Computed values

* cubic perovskite strontium hafnate: DFT (r2SCAN) K0 180 GPa
* antifluorite K2Se (Fm-3m): revPBE computed E_gap 2.34 eV
* monoclinic aluminium niobate: DFT (PBE) (remark: doubtful) direction-averaged hole mass mh (harmonic mean) 3.060 mₑ
* HfSi4C5 (P3m1): DFT (r2SCAN) me* 0.50 mₑ
* HgSiSb2 (R3m): DFT (PBE) formation energy from the elements 0.22 eV/atom
* cubic perovskite magnesium metatitanate: SevenNet-l3i5 (machine-learned potential) frequency of the lowest Γ-point optical mode (negative values denote imaginary frequencies) -281.7 cm⁻¹
* magnesia, 4.5 GPa: DFT (r2SCAN) V/N 9.0 Å^3/atom [observed: MgO (Fm-3m) at ambient pressure: volume = 9.35 Å³/atom (300 K, diffraction)]
* SiC (Cm): DFT (r2SCAN) d_min(Si–any atom) 1.864 Å
* orthorhombic NbTi2Zr2N5 (No. 71), ε_biax = -1.5% in the (100) plane: DFT (PBEsol) V/N 10.4 Å^3/atom
* orthorhombic molybdic oxide (No. 33), [001]–[010] shear strain: +1.5%: DFT (PBE) computed E_gap 1.59 eV [observed: unstrained MoO3 (Pnma): optical gap = 3.05 eV (direct edge, optical spectra)]
* R8 germanium: PET-OMAD-S (machine-learned potential) Voigt–Reuss–Hill shear modulus 36.78 GPa, Hill-averaged Young's modulus 91.19 GPa, energy difference ΔE with respect to the P63/mmc phase 106.7 meV atom⁻¹ [observed: Ge (Fd-3m): shear modulus = 54.6 GPa, Young's modulus = 131.9 GPa (298 K)]
* monoclinic ordered Ta0.5Nb0.5C (No. 8): DFT (r2SCAN) (remark: doubtful: it includes the strain energy of another functional's geometry) formation energy from the elements -0.72 eV/atom
* Mo6AlSi (Pm-3): DFT (PBE) density of states within about 0.2 eV of the Fermi energy 0.512 states/eV per atom
* orthorhombic V4SrNa2 (No. 46): DFT (PBE) cell length a 12.46 Å, b lattice parameter 17.82 Å, c-axis lattice parameter 6.644 Å
* KGdSeTe (R3m), +0.75% biaxial strain in the (0001) plane: DFT (PBE) V/N 33.7 Å^3/atom
* monoclinic MoWS2Se2 (No. 8), under uniaxial strain of +3.6% in the [001] direction, other dimensions fixed: DFT (PBE) computed direct gap Eg,dir 1.366 eV [observed: MoWS2Se2 (alloy, P63/mmc): optical gap = 1.74 eV (nanostructure, UV-Vis absorbance)]
* CrLiSi2O6 pyroxene (No. 15), nonmagnetic calculation: DFT (PBE) energy relative to the FM-initialized state 1639 meV per Cr atom
* NaScSTe (R3m), R3m order with 50% unlike pairs: DFT (PBE) formation energy from the elements -1.42 eV/atom
* cubic Ba2PSbO6 (No. 225): DFT (LDA) V/N 12.8 Å^3/atom
* K2SbNbO6 (Fm-3m): DFT (PBEsol) formation energy from the elements -2.17 eV/atom
* orthorhombic AuK2As (No. 63), ε_biax = -1% in the (001) plane: DFT (PBEsol) longest Au–X distance (X = first-shell neighbor) 2.490 Å, strain perpendicular to the (001) plane 0.918 %
* wurtzite GaAs (P63mc): GW (G0W0@LDA) computed E_gap 0.96 eV [observed: GaAs (phase not stated): band gap = 1.43 eV (near room temperature)]
* Ni5Ge3 (C2/c), -3% biaxial strain in the (100) plane, other dimensions held: PET-MAD-S 1.6 (machine-learned potential) elastic strain energy 26.03 meV atom⁻¹, average in-plane stress (tensile positive) -12.52 GPa
* GaAl3N4 (Pm), +2.25% biaxial strain in the (001) plane: DFT (PBEsol) frequency of the lowest Γ-point optical mode (negative values denote imaginary frequencies) 177.1 cm⁻¹, mean electronic dielectric constant ε∞ 4.940, mean long-wavelength refractive index 2.223
* hexagonal CoRu3 (No. 187): SCAN net magnetization 0.38 Bohr magnetons per atom
* monoclinic CrRuCa3O6 (No. 15): PBE+U max. atomic spin moment ms 3.520 μ_B
* siderite (ferrous carbonate) (No. 167), [1-100]–[0001] shear strain: +2.25%: MACE-MPA-0 (machine-learned potential) elastic strain energy 0.387 meV atom⁻¹, stress in shear 0.547 GPa
* tetragonal CuNaSe (No. 129): DFT (LDA) Voigt–Reuss–Hill shear modulus 24.36 GPa, Hill-averaged Young's modulus 63.19 GPa, elastic constant C11 104.9 GPa, elastic constant C12 19.24 GPa, elastic constant C13 35.47 GPa, elastic constant C33 78.30 GPa
* tetragonal BiMgBaCl (No. 129), 0.5 GPa: DFT (PBEsol) V/N 34.7 Å^3/atom
* alpha-cobalt (No. 194): DFT (PBEsol) frequency of the lowest Γ-point optical mode (negative values denote imaginary frequencies) 162.4 cm⁻¹
* orthorhombic NbLu3O7 (No. 63), lattice fixed to that of La3NbO7: HSE06@PBE computed direct gap Eg,dir 4.817 eV [observed: unstrained NbLu3O7 (alloy, Fm-3m): band gap = 3.8 eV (absorption edge in optical transmission)]
* orthorhombic SnPbCd2S4 (No. 65): DFT (PBE) density of states within about 0.2 eV of the Fermi energy 0.169 states/eV per atom